| Crystal | Space group | Case | Theory | Remark | Result | observed |
|---|---|---|---|---|---|---|
| FePtAuCu | I-4m2 | - | MS2 | - | formation energy from the elements -0.10 eV/atom | - |
| tetragonal MoTa<sub>2</sub>Cd | P4/mmm | - | DFT-r2SCAN | - | ρ<sub>calc</sub> 13.20 g/cc; mean nearest-neighbour distance 2.807 Å; lattice parameter a 3.294 Å; cell length c 6.613 Å; average distance from the Ta site to its 9 nearest neighbors 2.869 Å | - |
| orthorhombic Sn<sub>2</sub>Fe | Fddd | ferromagnetic (001) sheets with alternating magnetization | DFT-PBEsol | - | density of states within about 0.4 eV of the Fermi energy 0.760 states/eV per atom; largest local magnetic moment (spin contribution) 1.625 Bohr magnetons; relative energy vs. the run started from ferromagnetic order 0.95 meV per Fe atom | Sn2Fe (C16 (CuAl2 type), I4/mcm): ordered moment 1.64 μB (for Fe, 5 K) |
| fcc Ir | Fm-3m | +1.5% biaxial strain parallel to (110) | DFT-r2SCAN | - | density of states within about 0.2 eV of the Fermi energy 0.932 states/eV per atom; mean Fermi velocity ⟨v<sub>F</sub>⟩ 7.727 10⁵ m/s; strain energy per atom 15.36 meV/atom; mean in-plane stress σ<sub>∥</sub> (positive = tensile) 11.26 GPa | - |
| trigonal Hf<sub>3</sub>B<sub>2</sub>N | P-3m1 | - | DFT-HSE06 | - | density of states within about 0.2 eV of the Fermi energy 0.223 states/eV per atom | - |
| ThSi2-type YSi<sub>2</sub> | - | - | DFT-r2SCAN | - | lattice parameter a 3.977 Å; cell length c 14.55 Å; ρ<sub>calc</sub> 4.187 g/cc; mean nearest-neighbour distance 2.582 Å | a = 4.04, c = 13.42 Å (alpha-ThSi2 type), density 4.39 g/cm³ (tetragonal, theoretical density) |
| monoclinic SnS | P2<sub>1</sub>/m | at the lattice parameters of SnSe | rVV10 | - | mean nearest-neighbour distance 2.662 Å; average distance from the S site to its 3 nearest neighbors 2.756 Å | - |
| cubic GaRhNbLi | F-43m | - | RPA@r²SCAN | - | formation energy from the elements -0.55 eV/atom | - |
| monoclinic ordered In<sub>0.5</sub>Ga<sub>0.25</sub>Al<sub>0.25</sub>Sb<sub>0.5</sub>As<sub>0.5</sub> | Cm | under uniaxial strain of +1.6% in the [001] direction | DFT-r2SCAN | - | mean atomic volume 28.9 Å3/atom | - |
| trigonal Cd<sub>2</sub>BaP<sub>2</sub> | P-3m1 | +1.5% biaxial strain parallel to (11-20) | HSE06@PBE | - | theoretical lowest direct band-gap energy E<sub>dir</sub> 1.242 eV | unstrained Cd2BaP2 (P-3m1): band gap 1.46 eV (powder, photoluminescence) |
| C3H6N6O5 | P21/c | at 1.5 GPa | DFT-r2SCAN | doubtful | hole conductivity effective mass (directional harmonic mean) 6.449 m_e | - |
| FePt4Zn | P4/mmm | -4.5% biaxial strain in the (001) plane, other dimensions held | DFT-r2SCAN | - | magnetization M 0.62 Bohr magnetons per atom | - |
| ScGeBiTe<sub>4</sub> | - | free-standing 2D crystal, biaxially strained in plane by +1.5% | DFT-PBEsol | doubtful | E<sub>vac</sub> − E<sub>CBM</sub> 4.93 eV | - |
| orthorhombic FeWV<sub>6</sub> | Amm2 | +1% biaxial strain parallel to (001) | DFT-r2SCAN | - | distance from vanadium to the furthest atom in its first coordination sphere 3.059 Å; strain along the (001) plane normal -1.144 % | - |
| orthorhombic La<sub>2</sub>BaO<sub>4</sub> | Cmcm | under uniaxial strain of +1.5% in the [100] direction | vdW-DF2 | doubtful | hole conductivity effective mass (directional harmonic mean) 1.852 m_e | - |
| orthorhombic Ir<sub>5</sub>Cr | Cmmm | spiral magnetic structure, 120° turn angle | DFT-PBEsol | - | lattice parameter a 3.792 Å; lattice constant b 11.35 Å; cell length c 3.802 Å; ρ<sub>calc</sub> 20.57 g/cc; mean nearest-neighbour distance 2.639 Å | - |
| hexagonal Sc<sub>4</sub>GaC<sub>2</sub>Pb | P-6m2 | - | WC | - | theoretical band gap 0.00 eV | - |
| trigonal PtSn<sub>2</sub>Te<sub>6</sub> | P-3m1 | -3.6% biaxial strain parallel to (10-10) | r²SCAN+rVV10 | doubtful | strain energy per atom 15.24 meV/atom | - |
| orthorhombic ordered Cd<sub>0.25</sub>Mg<sub>0.75</sub>O | Pmm2 | - | HSE03 | - | photon energy at which the absorption coefficient reaches 10 μm⁻¹ 4.027 eV; R at 589 nm 8.196 %; index of refraction at 589 nm 1.802; optical extinction coefficient at a wavelength of 589 nm 0.000; index of refraction at 193 nm 1.835; optical extinction coefficient at a wavelength of 193 nm 0.314 | - |
| GeCu2O4 | C2/c | -1.5% biaxial strain in the (110) plane, other dimensions held | DFT-HSE06 | - | theoretical lowest direct band-gap energy E<sub>dir</sub> 3.934 eV; largest local magnetic moment (spin contribution) 0.739 Bohr magnetons | unstrained GeCu2O4 (I41/amd): ordered moment 0.89 μB (for Cu, 2 K, neutron powder diffraction) |
| triclinic C<sub>18</sub>H<sub>14</sub>O<sub>2</sub>Te<sub>2</sub> | P-1 | - | r²SCAN+D3(BJ) | - | mean atomic volume 11.6 Å3/atom | - |
| Cs3RbOI2 | Immm | -1% biaxial strain in the (001) plane | DFT-PBEsol | - | mean atomic volume 42.8 Å3/atom | - |
| Mg4In3Ga | P4/mmm | - | PBEsol+D3(BJ) | - | mean atomic volume 20.4 Å3/atom | - |
| monoclinic ordered Zr<sub>0.5</sub>Ti<sub>0.5</sub>Se<sub>2</sub> | C2 | - | HSE06+D3(BJ) | - | theoretical lowest direct band-gap energy E<sub>dir</sub> 0.543 eV | - |
| trigonal HfCaN<sub>2</sub>O<sub>8</sub> | P-3 | - | DFT-HSE06 | doubtful | m<sub>e</sub>* 3.74 m_e | - |
| Zn2Hg3S2Te3 | Cm | - | BEEF-vdW | - | mean atomic volume 30.3 Å3/atom | - |
| tetragonal Ni<sub>4</sub>Pt<sub>4</sub>CoFe | P4mm | - | PET-OMat-S (machine-learned potential) | without LO-TO splitting | highest optical phonon frequency at Γ 260 cm⁻¹ | - |
| monoclinic NbCuO<sub>3</sub> | C2/m | - | SevenNet-0 (machine-learned potential) | - | mean atomic volume 14.5 Å3/atom | volume 13.54 Å³/atom (diffraction) |
| K8AgAuBr6 | Immm | - | PET-OMAD-S (machine-learned potential) | - | formation energy from the elements -1.33 eV/atom | - |
| triclinic C<sub>9</sub>Fe<sub>3</sub>O<sub>9</sub>Te<sub>2</sub> | P-1 | P = 1.5 GPa | DFT (LDA) | - | m<sub>e</sub>* 3.55 m_e | - |
| orthorhombic ordered Li<sub>0.5</sub>Na<sub>0.5</sub>BiTi<sub>2</sub>O<sub>6</sub> | Amm2 | - | DFT-HSE06 | - | theoretical lowest direct band-gap energy E<sub>dir</sub> 4.035 eV | - |
| triclinic W<sub>2</sub>Sc<sub>2</sub>BC<sub>2</sub> | P1 | +0.8% biaxial strain parallel to (001) | DFT-HSE06 | - | density of states within about 0.4 eV of the Fermi energy 0.323 states/eV per atom; strain energy per atom 2.181 meV/atom; mean in-plane stress σ<sub>∥</sub> (positive = tensile) 3.269 GPa | - |